crystal & space group & system & functional & result & expt. \\
\hline
orthorhombic CaAl₂ThO₆ & Pmn2₁, No. 31 & - & r2SCAN meta-GGA & average volume per atom 10.5 Å^3/atom & - \\
(0001)-oriented trigonal Ga₂Al₄O₉ surface & P3̄c1, No. 165 & - & r2SCAN meta-GGA & depth of the conduction band minimum below the vacuum level in semilocal DFT 1.15 eV; semilocal ionisation potential IP = E_vac − E_V 6.72 eV & - \\
TaW2Co2NiB3 & Pnma & (121) surface, no spin & r2SCAN meta-GGA & γ_surf 3.49 J m⁻² & - \\
cubic LuSc₃Sb₄ & Pm3̄m, No. 221 & - & r2SCAN meta-GGA & net spin moment 0.00 μ_B/atom & - \\
orthorhombic K₂Ni₃S₄ & Fmmm, No. 69 & - & r2SCAN meta-GGA & crystal density 3.38 g/cc; energy relative to the most stable decomposition products -61 meV per atom; cohesive energy per atom 3.92 eV per atom & - \\
(110)-oriented cubic Fe₃Pt surface & Pm3̄n, No. 223 & - & r2SCAN+rVV10 & vacuum work function 3.90 eV & - \\
(010)-oriented orthorhombic Mn₂FeGa₂Al surface & Cmmm, No. 65 & - & r2SCAN meta-GGA & r²SCAN adsorption energy of H 0.01 eV & - \\
orthorhombic Nb₂S & Fmm2, No. 42 & - & r2SCAN+D4 & crystal density 7.24 g/cc; energy relative to the most stable decomposition products 8 meV per atom; DOS(E_F) 0.32 per eV per atom & - \\
Cs2NaY4CuTa8O28 & C2 & - & HSE06 hybrid DFT & calculated bandgap energy 3.60 eV & - \\
rhombohedral HgCd₃Ta₄O₁₄ & R3̄m, No. 166 & neutral O vacancy & HSE06 hybrid DFT & total magnetic moment difference (cell with one vacancy minus perfect cell) 0.00 Bohr magnetons & - \\
cubic CrGa₄ & Im3̄m, No. 229 & - & r2SCAN meta-GGA & formation energy from the elements -0.10 eV per atom & - \\
Cs4MgCd5Te2S6 & P21 & (001) surface & r2SCAN+rVV10 & ionization potential 3.11 eV & - \\
YAgO2 & R-3m & - & r2SCAN meta-GGA & rigidity modulus 31 GPa; Young's modulus of elasticity 85 GPa & - \\
(010)-oriented orthorhombic TiTaFeCoAs₂ surface & Pmn2₁, No. 31 & spin-restricted & r2SCAN meta-GGA & ionization potential 4.00 eV & - \\
(051)-oriented orthorhombic Pd₂Cu surface & Immm, No. 71 & - & r2SCAN meta-GGA & vacuum work function 5.00 eV & - \\
trigonal Ag & P3̄1m, No. 162 & - & r2SCAN+rVV10 & bulk elastic modulus 96 GPa & Ag (Fm-3m): bulk modulus = 101 GPa \\